Calculated properties

compound	space group	case	observed	theory	remark	result
Ruddlesden-Popper strontium orthotitanate	No. 139	-	-	RPBE	the highest polar mode's	TO phonon frequency at Γ 493 cm-1
cotunnite-type thorium disulfide	-	-	volume = 22.29 Å³/atom (diffraction)	vdW-DF-cx	-	atomic volume 21.9 Å3/atom
SrAuSi3	I4mm	-	-	BLYP	-	atomic volume 21.1 Å3/atom
MgZn2-type ScFe2	-	-	ScFe2 (Fd-3m): volume = 14.53 Å³/atom (diffraction)	revTPSS	-	atomic volume 13.5 Å3/atom
tetragonal BiOI	P4/nmm	-	-	optB86b-vdW	without LO-TO splitting	highest Γ-point phonon frequency 427 cm-1
ZnBr2 (zinc bromide)	No. 142	-	cohesive energy = 2.36 eV per atom (heats of formation)	r²SCAN	-	cohesion energy 2.42 eV per atom
rock salt silver fluoride	-	-	zone-centre TO phonon = 5.1 THz (NaCl structure)	PET-OMat, harmonic, on a structure that the potential relaxed and DFT didn't	-	TO phonon frequency at Γ 165 cm-1
Mn3O4	I41/amd	-	a = 5.76, c = 9.44 Å (hausmannite)	PBE+D3	D3 may have made this false	unit-cell parameter a 5.728 Å; c-axis length 9.433 Å
Cr2O3 (chromia)	No. 167	-	a = 4.96, c = 13.584 Å	HSEsol	-	unit-cell parameter a 4.905 Å; c-axis length 13.489 Å
InTe	Fm-3m	-	-	optB88-vdW	the same as without the splitting, since it is a metal in optB88-vdW	top Γ-point phonon frequency ν_max with the long-range dipole-dipole (LO-TO) correction 80.4 cm-1
C15 NbCr2	-	-	a = 6.971 Å (MgCu2 type)	r2SCAN-L	-	unit-cell parameter a 6.932 Å
AgGaTe2 (silver gallium telluride)	No. 122	-	band gap = 1.32 eV (chalcopyrite, 298 K, direct)	PBE0	-	theoretical minimum direct band gap 1.79 eV
o-silicon phosphide	-	-	a = 3.526, b = 20.563, c = 13.666 Å (293 K, diffraction, on the paper's own axes)	r2SCAN-L	-	unit-cell parameter a 3.518 Å; b-axis lattice constant 20.531 Å; c-axis length 14.353 Å
EuF2	Fm-3m	-	-	PBE+D3	without LO-TO splitting	highest Γ-point phonon frequency 276 cm-1
InAlP2	I-42d	-	-	PBE+D3	-	formation enthalpy -0.39 eV per atom
EuTiO3 (europium titanate)	No. 221	-	C44 = 116.3 GPa (cubic perovskite, single crystal, 288 K, resonant ultrasound spectroscopy)	r2SCAN+D4	-	elastic stiffness constant C33 371 GPa; elastic stiffness constant C44 108 GPa; elastic stiffness constant C66 108 GPa
MnB4	P21/c	-	MnB4 (C2/m): volume = 7.33 Å³/atom (diffraction)	r²SCAN	-	atomic volume 7.2 Å3/atom
Cs3Cu2I5	No. 62	on the r2SCAN+rVV10 structure	optical gap = 4.1 eV (300 K, lowest peak of the photoluminescence excitation spectrum)	LAK	-	theoretical minimum direct band gap 2.99 eV
SbSeI (antimony selenoiodide)	No. 62	-	-	PBE+D3	-	top Γ-point phonon frequency ν_max with the long-range dipole-dipole (LO-TO) correction 211 cm-1
Cs2HfF6 (cesium hexafluorohafnate)	No. 164	-	volume = 19.65 Å³/atom (diffraction)	SCAN	-	atomic volume 19.2 Å3/atom
orthorhombic zinc silicon nitride	-	-	-	GGA-PBEsol	-	formation enthalpy -0.91 eV per atom
Ga2SnGeS6	No. 43	-	-	vdW-DF2	-	formation enthalpy -0.55 eV per atom
Mg2GeSe4	No. 62	-	-	r2SCAN+D3	-	atomic volume 23.5 Å3/atom
rhombohedral bismuth telluride	No. 166	-	electronic permittivity = 85 (single crystal, in the basal plane, infrared optics)	HSEsol	-	ion-clamped dielectric constant 25.2
γ-copper(I) iodide	-	-	formation enthalpy = -68 kJ/mol, or -0.352 eV/atom (zincblende)	r²SCAN	-	formation enthalpy -0.20 eV per atom
Co2Al5	No. 194	-	-	GGA-PBEsol	-	magnetic moment 0.00 Bohr magnetons per atom
Y2C electride	R-3m	-	a = 3.616, c = 17.965 Å	r2SCAN+D4	-	unit-cell parameter a 3.611 Å; c-axis length 18.324 Å
ScAu2	I4/mmm	-	-	r²SCAN	-	cohesion energy 4.47 eV per atom
La3CuGeSe7	No. 173	-	volume = 25.46 Å³/atom (diffraction)	r²SCAN	-	atomic volume 26.0 Å3/atom
AlB2-type niobium diboride	No. 191	-	formation enthalpy = -251 kJ/mol, or -0.8673 eV/atom	vdW-DF2	-	formation enthalpy -0.52 eV per atom
rock salt uranium nitride	-	-	ordered moment = 0.75 μB (rocksalt, for U, neutron diffraction)	SCAN	-	spin magnetic moment of U 1.08 Bohr magnetons
hcp cobalt	-	-	ordered moment = 1.71 μB (powder, for Co)	BLYP	-	spin magnetic moment of Co 1.70 Bohr magnetons